{"formula": "Co1 Ge2 Mn2 Ni1", "sg": "P-6m2", "xc": "MACE-MPA-0 (machine-learned potential)", "bulk modulus [GPa]": 134}
{"formula": "ordered Hf0.5Zr0.5N", "sg": "P-6m2", "xc": "DFT (PBEsol)", "bulk modulus [GPa]": 272}
{"formula": "cubic LaAlO3", "xc": "DFT (r2SCAN)", "bulk modulus [GPa]": 213, "experimental value": "LaAlO3 (R-3c): bulk modulus 190 GPa"}
{"formula": "Ga3 In2 N8 Sb3", "sg": "Pm", "xc": "PET-OMAD-S (machine-learned potential)", "bulk modulus [GPa]": 100}